First-principles data

Within GGA-PBEsol, a (0001)-oriented film of Mn3Sn (~8 Å thick, outermost Mn replaced by Ti) is found to have a computed band gap of 0.00 eV.
Within GGA-PBE, N-phase NaNbO3 is found to have a lattice constant a of 5.545 Å and a lattice constant c of 13.90 Å. When NaNbO3 (R3c) is measured, a = 5.481, c = 13.685 Å (12 K, neutron powder diffraction).
CoRuTaTi [P4mm, tetragonal] was studied in GGA-PBEsol, where its elastic constant C13 equals 179.3 GPa, its elastic constant C33 equals 282.4 GPa, its elastic constant C44 equals 76.25 GPa, its largest spin moment on one atom equals 1.070 μB and its Poisson's ratio (Hill average) equals 0.347.
A La-for-Ba substitution (La_Ba) in BaZn2 [Imma, orthorhombic] (on 1 of 8 sublattice sites) was studied in GGA-PBE, where its density of states within about 0.4 eV of the Fermi level equals 0.740 states/eV per atom.
Within GGA-PBE, chalcopyrite CuInSe2 [I-42d] is found to have a volume of 25.5 Å³ per atom. In the lab, it shows a volume of 24.26 Å³/atom (diffraction).
A Ga-for-In substitution (Ga_In) in corundum-type In2O3 [R-3c, rhombohedral] (on 1 of 12 sublattice sites) was studied in r²SCAN, where its lattice constant a equals 5.464 Å, its lattice constant c equals 14.47 Å, its mean distance from the doped site to its 6 nearest neighbours equals 2.048 Å and its change in volume per atom equals -2.182 %.
I4La3O4Y [I4mm, tetragonal] was studied in MACE-MPA-0+D3(BJ) (machine-learned potential), where its shear modulus (Hill average) equals 26.50 GPa, its Young's modulus (Hill average) equals 63.71 GPa, its highest zone-centre vibration of the computed cell equals 503.4 cm⁻¹, its energy of mixing from LaOI and YOI in the P4/nmm structure equals 11.03 meV/atom and its Poisson's ratio (Hill average) equals 0.202.
ordered Cd0.125Hg0.25Zn0.625S [Pm, monoclinic] was studied in DFT-LDA, where its density equals 5.498 g/cm³, its mean distance to the nearest neighbour equals 2.334 Å, its lattice constant a equals 6.767 Å, its lattice constant b equals 3.853 Å, its lattice constant c equals 12.70 Å and its β of the conventional cell equals 90.10 °.